GGA-PBEsol gives stannite-type SnHgCu2Se4 a volume of 24.3 Å³/atom. Experiment gives it a volume of 24.25 Å³/atom (diffraction). r2SCAN meta-GGA gives CoGaF6 (space group R-3, No. 148) (at 2.5 GPa) a volume of 11.0 Å³/atom. r2SCAN+D3(BJ) predicts that AgCN (space group R3m, No. 160) (+0.5% (11-20) biaxial strain) (remark: doubtful: it relaxed to a cell whose proportions differ from the given one's by over 8%) has a volume of 16.9 Å³/atom. PET-OMat-S+D3(BJ) (machine-learned potential) predicts that C2H4O2SSe (space group Pc) (at 6 GPa) has a volume of 9.4 Å³/atom. As measured, C2H4O2SSe (Pc) at ambient pressure has a volume of 11.87 Å³/atom (173 K, diffraction).